Calculated properties

Crystal  Symmetry  System  experiment  Method  Remark  Result
CoFe  Pm3̄m  (110) facet, 9.9 Å film  -  PBE+D2  doubtful: it includes the strain energy of another functional's geometry  surface energy per unit area 3.0 J/m2
Fe₂AlO₄ spinel  Fd3̄m  -  -  DFT (PBEsol)  -  largest on-site spin moment 3.648 μ_B
Sn2SeTe  R-3m  neutral Se vacancy, 28-atom cell  -  DFT (PBE)  doubtful  total spin moment per cell 0.197 μ_B; largest on-site spin moment 0.019 μ_B
Ga₂NP  R3m  (112̄0) facet, 3.6 Å film  -  DFT (PBE)  -  avg. NN distance rNN 1.978 angstrom; film thickness (nucleus to nucleus) 2.669 angstrom; minimum interatomic distance 1.863 angstrom
LiMg₄B₃N₆  Im3̄m  -  -  DFT-LDA  -  electron band mass 0.30 m0
wurtzite CuCl  P6₃mc  (101̄0) facet, 10.0 Å film  bulk CuCl (F-43m): band gap 3.4 eV (4 K)  DFT (PBE)  -  theoretical smallest direct gap 1.278 eV
VSnSe₄  C2/m  -  -  r2SCAN meta-GGA  -  net magnetization 0.2 μB/atom
La₂Ru₆InSi₃  Pmm2  -  -  DFT (PBEsol)  -  DOS near EF (about ±0.4 eV) 0.810 states/eV per atom
Cd₃ZnSSe₃  Cm  (010) facet, 8.3 Å film  -  DFT (PBEsol)  -  theoretical electronic band gap 1.7 eV
Ga₃AlSb₄  Cm  (010) facet, 8.7 Å film  -  PBE+D4  doubtful: it includes the strain energy of another functional's geometry  surface energy per unit area 0.7 J/m2
theta-Al2O3  C2/m  (100) surface, 17.4 Å film  Al2O3 (amorphous): electron affinity 3 eV  r²SCAN+rVV10  -  electron affinity χ 2.3 eV
B20 NiSi  -  (001) facet, 4.5 Å film  NiSi (Pnma): work function 4.82 eV  DFT-LDA  -  work function Φ 4.9 eV